When Zn2MgO3 (alloy, P63mc) is measured, the band gap is 3.99 eV (film, optical transmission).
Q: What does HSE06@PBE give for Zn₂MgO₃ (space group R3)?
A: The calculated band gap Eg is 3.31 eV.

In experiments on unstrained PtS (P42/mmc), the optical gap is 0.8 eV (298 K).
Q: What does GW (G0W0 from PBE) give for PtS (space group P4₂/mmc) (+0.75% isotropic strain within the (001) plane)?
A: The calculated band gap Eg is 1.28 eV.

Q: What does vdW-DF-cx give for BiSbTe2 (space group P3m1) (-3.6% biaxial strain in the (0001) plane)?
A: The calculated band gap Eg is 0.00 eV.

Q: What does DFT (LDA) give for AlIn2N3 (space group P-3m1) (on the lattice of AlSc2N3)?
A: The calculated band gap Eg is 1.90 eV.